We ran HSE on a W_Y center in wakefieldite (yttrium orthovanadate) (sublattice concentration 1/6) and found that its calculated widest gap near the Fermi level is 2.571 eV and its calculated gap between filled and empty levels is 0.000 eV. Experiment gives undoped YVO4 (zircon, I41/amd) a band gap of 3.8 eV (single crystal, optical absorption and reflectance).
We ran r²SCAN on a neutral V_In center in hexagonal In3Sc10Sb3 [P-62m, No. 189] (cell size N_atoms = 32) and found that its mean outward shift of the defect site's first shell of neighbours is -0.004 Å and its largest shift of a host atom is 0.110 Å.
When a neutral Ag_Mg center (next to 4 Ag, 3 Ga and 7 Mg) in trigonal GaAg2Mg6 [P-3m1, No. 164] (relative to the pure elements, supercell of 36 atoms) is calculated with DFT-LDA (remark: doubtful: it includes the strain energy of another functional's geometry), the formation energy is 0.18 eV.
We ran r²SCAN on a neutral In vacancy in Hf4InTe8 [R-3m] (52-atom cell, from the pure elements) and found that its formation energy is -0.29 eV.
When monoclinic Pd5Te (010) [C2/m, No. 12] (11.9 Å thin film) is calculated with r²SCAN, the surface energy is 1.47 J/m2.
We ran HSE12 on an Al_Mg center in tetragonal Ir4Sc2Mg2B [I4/mmm, No. 139] (sublattice concentration 1/8) and found that its density of states within about 0.4 eV of the Fermi level is 0.177 states/eV per atom.
We ran r²SCAN on rhombohedral scandium monoxide (11-20) [R-3m, No. 166] (9.8 Å thin film) and found that its surface energy is 1.22 J/m2.
When a Hf_Mg center in orthorhombic magnesium silicon nitride [Pna21, No. 33] (sublattice concentration 1/8) is calculated with HSE, the calculated widest gap near the Fermi level is 3.740 eV, the calculated gap between filled and empty levels is 0.778 eV, the net spin moment of the cell is 2 μB and the largest spin moment on one atom is 0.613 μB. In the lab, undoped MgSiN2 (Pna21) shows a band gap of 5.6 eV (X-ray emission and absorption).
When rhombohedral GaZn8Ni6 (10-11) [R-3, No. 148] (11.1 Å thin film) is calculated with GGA-PBEsol, the surface energy is 1.58 J/m2.
When a Ge_Al center in cubic aluminum vanadate [F-43m, No. 216] (sublattice concentration 1/8) is calculated with vdW-DF (remark: doubtful: it includes the strain energy of another functional's geometry), the substitution energy is 6.17 eV.
We ran GGA-PBEsol on a neutral Ba_i center in tetragonal ordered Ba0.5Sr0.5Zn [P4/mmm, No. 123] (relative to the pure elements, supercell of 32 atoms) and found that its formation energy is 1.62 eV.
When orthorhombic Ga3In3As2Sb4 [C222, No. 21] is calculated with DFT-LDA, the calculated band gap is 0.00 eV.